Calculated properties

* AlB2-type TiB2, +1% biaxial strain in the (0001) plane: r2SCAN meta-GGA (remark: without LO-TO splitting) top optical phonon 849 cm-1
* Ge2Si (space group I4_1/amd), +2% biaxial strain in the (001) plane: LAK calculated smallest direct gap 0.753 eV
* SrSnP (space group P4/nmm): HSE06 hybrid DFT calculated band gap 0.00 eV; vs observed: band gap 0 eV (a metal, no gap)
* B2 IrAl (space group Pm-3m), at 2 GPa: r2SCAN meta-GGA volume 13.3 Å³/atom